DFT results

Within SevenNet-l3i5 (machine-learned potential), BiCrSrCdSe6 (space group F-43m, No. 216) is found to have an atomic volume of 28.5 Å3/atom.
Within DFT-LDA, Hg4STe3 (space group Pmm2) (remark: doubtful: it includes the strain energy of another functional's geometry) is found to have a formation energy per atom of -0.12 eV/atom.
Within PET-OMAD-S+D3(BJ) (machine-learned potential), CaSr3Se4 (space group Cmmm, No. 65) (-2.4% biaxial (001) strain at constant perpendicular cell length) is found to have a strain energy of 12.49 meV atom⁻¹ and a mean biaxial stress (tension positive) of -3.226 GPa.
TiSiC2 (space group P-4m2) was studied in DFT-LDA, where its atomic volume equals 11.4 Å3/atom.
Within MACE-MPA-0 (machine-learned potential), Ti3C2Ge (space group P63/mmc) (-0.75% biaxial strain in the (0001) plane) (remark: without LO-TO splitting) is found to have an ω_max(Γ) of 683 cm⁻¹. Experimentally, unstrained Ti3C2Ge (P63/mmc) has a highest zone-centre phonon of 664 cm⁻¹ (highest Raman-active mode, A1g, Raman spectroscopy).
Ti6SeS5 (space group P-6m2, No. 187) (ε_biax = -1.5% in the (0001) plane) was studied in PET-OMat-S (machine-learned potential), where its atomic volume equals 14.9 Å3/atom.
Within r2SCAN meta-GGA, FeCo7 (space group P4/mmm) is found to have a mean density of states in a window of roughly ±0.2 eV centred on EF of 0.662 states/eV per atom, a spin polarisation of the electronic states near the Fermi level of -62.16 % and a maximum local spin moment of 2.832 Bohr magnetons.
InScYN3 (space group I4mm, No. 107) (ε_biax = -1% in the (100) plane) was studied in r2SCAN meta-GGA, where its hole effective mass (harmonic mean over directions) equals 0.417 m_0, its strain energy equals 3.212 meV atom⁻¹ and its mean biaxial stress (tension positive) equals -4.032 GPa.
Within DFT (PBE), β-quartz SiO2 (+1.5% strain along [1-100], no Poisson relaxation) is found to have a theoretical Eg^dir of 5.691 eV. In experiments on unstrained SiO2 (P42/mnm), the optical gap is 8.75 eV (single crystal, 290 K, optical absorption threshold).
Within r2SCAN meta-GGA, Mn3Sn (space group P63/mmc) is found to have a mean density of states in a window of roughly ±0.2 eV centred on EF of 0.773 states/eV per atom, a spin polarisation of the electronic states near the Fermi level of -37.41 % and a maximum local spin moment of 3.105 Bohr magnetons. Measurements on Mn3Sn (P63/mmc) find an ordered moment of 2.54 μB (single crystal, for Mn, single-crystal neutron diffraction at 300 K).
Within DFT-LDA, CuNi2Mn (space group Cmmm, No. 65) (uniaxial [100] strain of +0.5%) is found to have a magnetization M of 0.00 Bohr magnetons per atom.
Within BLYP, SiSn (space group R3m, No. 160) (remark: doubtful: it includes the strain energy of another functional's geometry) is found to have a formation energy per atom of 0.23 eV/atom.
Within rev-vdW-DF2, CdBaOTe (space group Cmcm, No. 63) is found to have a mass per unit volume of 6.335 g/cm3, an average nearest-neighbor distance ⟨dNN⟩ of 2.535 Å, an a of 4.380 Å, a b of 14.63 Å, a unit-cell parameter c of 6.433 Å and a mean bond length between the Ba site and its 4 nearest neighbours of 2.992 Å.
Within DFT (PBEsol), PbTiSr2O6 (space group P4/mmm, No. 123) is found to have a theoretical Eg of 1.26 eV.
Within DFT (PBE), a 2D sheet of WS2 (biaxially strained in plane by +1%) is found to have an EA of 4.05 eV.
Within PBE+D3(BJ), WMoS3Te (space group P3m1) (+3% biaxial strain in the (0001) plane) is found to have an atomic volume of 19.8 Å3/atom.
fluorite-type CoSi2 (space group Fm-3m) (-3% uniaxial strain along [110]) was studied in GFN1-xTB (tight binding), where its atomic volume equals 13.6 Å3/atom. In the lab, unstrained CoSi2 (Fm-3m) shows a volume of 12.87 Å³/atom (diffraction).
Cu7InO4 (space group P2/m, No. 10) (+3% biaxial (100) strain at constant perpendicular cell length) was studied in r2SCAN meta-GGA, where its CBM effective mass equals 0.24 m_0.
Within DFT-LDA, NaSi2N3 (space group Cmc21, No. 36) is found to have a theoretical Eg of 4.50 eV.
Within DFT (PBEsol), Al2Ga2GeO8 (space group C2/m, No. 12) (uniaxial [010] strain of +0.5%) is found to have a hole effective mass (harmonic mean over directions) of 2.803 m_0, a strain energy of 0.316 meV atom⁻¹ and a uniaxial stress (tension positive) of 1.597 GPa.
ZnMg5Se6 (space group P4/mmm, No. 123) was studied in MACE-MPA-0 (machine-learned potential) (remark: without LO-TO splitting), where its ω_max(Γ) equals 271 cm⁻¹.
Within DFT (PBE), Ti2PbSrO6 (space group Fm-3m, No. 225) (+1.5% strain along [111], no Poisson relaxation) (remark: doubtful) is found to have a hole effective mass (harmonic mean over directions) of 1.438 m_0.
Within DFT-LDA, B2NP (space group R3m) (+2% biaxial strain in the (0001) plane, other dimensions held) (remark: without LO-TO splitting) is found to have an ω_max(Γ) of 985 cm⁻¹.
Pb2Zn (space group I4/mcm, No. 140) was studied in PET-OMAD-S (machine-learned potential), where its elastic stiffness constant C44 equals 15.77 GPa.
Within DFT (PBEsol), FeSi-type CoSi (ε_biax = +2.4% in the (111) plane) is found to have a strain energy of 16.26 meV atom⁻¹ and a mean biaxial stress (tension positive) of 10.08 GPa.
PdCuNa4F8 (space group P-1, No. 2) (+2.4% biaxial (001) strain at constant perpendicular cell length) was studied in DFT (PBEsol), where its theoretical Eg equals 0.51 eV.
Within DFT (PBEsol), LiAg6Cd (space group P4/mmm) (remark: doubtful) is found to have an atomic volume of 16.6 Å3/atom.
AlLiH4 (space group P-43m, No. 215) (+1.5% biaxial (110) strain at constant perpendicular cell length) was studied in PBEsol+D3, where its theoretical Eg equals 3.63 eV.
Within HSE06@PBE, GaAlN2 (space group Pm) (+1.2% biaxial strain in the (010) plane) is found to have a theoretical Eg of 4.06 eV.
Within DFT (PBEsol), Al3GaO6 (space group Cm, No. 8) (ε_biax = +0.75% in the (001) plane) is found to have an a of 12.04 Å, a b of 2.983 Å, a unit-cell parameter c of 5.660 Å, a mass per unit volume of 4.150 g/cm3, an average nearest-neighbor distance ⟨dNN⟩ of 1.804 Å and a shortest O nearest-neighbour distance of 1.764 Å.
TiGeSiO6 (space group P2) (-2.4% uniaxial strain along [001]) was studied in r2SCAN meta-GGA, where its a equals 5.272 Å, its b equals 6.002 Å, its unit-cell parameter c equals 5.292 Å, its mass per unit volume equals 2.732 g/cm3, its average nearest-neighbor distance ⟨dNN⟩ equals 1.674 Å and its shortest O nearest-neighbour distance equals 1.612 Å.
α-SnCsI3 (space group Pm-3m, No. 221) was studied in r2SCAN meta-GGA, where its atomic volume equals 48.7 Å3/atom. As measured, SnCsI3 (Pnma) has a volume of 43.59 Å³/atom (300 K, diffraction).